Calculated properties

compound & symmetry & functional & result & expt. \\
\hline
Ba1 Mn2 P2 & I4/mmm, tetragonal & r2SCAN+rVV10 & isotropic shear modulus 38.6 GPa; isotropic Young's modulus 94.5 GPa; isotropic Poisson's ratio 0.225; elastic constant C11 129 GPa; elastic constant C12 16.7 GPa; elastic constant C13 33.2 GPa & - \\
spinel ZnCr$_2$O$_4$ & - & RPBE & elastic constant C33 234 GPa; elastic constant C44 75.3 GPa; elastic constant C66 75.3 GPa & - \\
B4 Tb1 & P4/mbm, tetragonal & r2SCANh & elastic constant C33 464 GPa; elastic constant C44 119 GPa; elastic constant C66 143 GPa & - \\
orthorhombic CaTa$_2$O$_6$ & - & PBE0 & static dielectric constant 40.5 & CaTa2O6 (phase not stated): static permittivity 21.2 (ceramic, microwave frequency) \\
Ni1 S5 Ta2 & Cmcm, orthorhombic & r²SCAN & lattice constant b 12.745 Å; lattice constant c 15.165 Å & a = 3.415, b = 12.146, c = 15.097 Å (orthorhombic, earlier experimental structure determination, on the paper's own axes) \\
perovskite YTiO$_3$ & Pnma, orthorhombic & vdW-DF2 & spin moment of Ti 0.67 μB & ordered moment 0.77 μB (powder, for Ti, low temperature, neutron diffraction) \\
zinc-blende ZnS & F-43m & GGA-PBE & volume 20.2 Å³/atom & volume 19.09 Å³/atom (diffraction) \\
Bi1 I1 O4 & Pca2$_1$, orthorhombic & r2SCAN+rVV10 & cohesive energy 3.43 eV per atom & - \\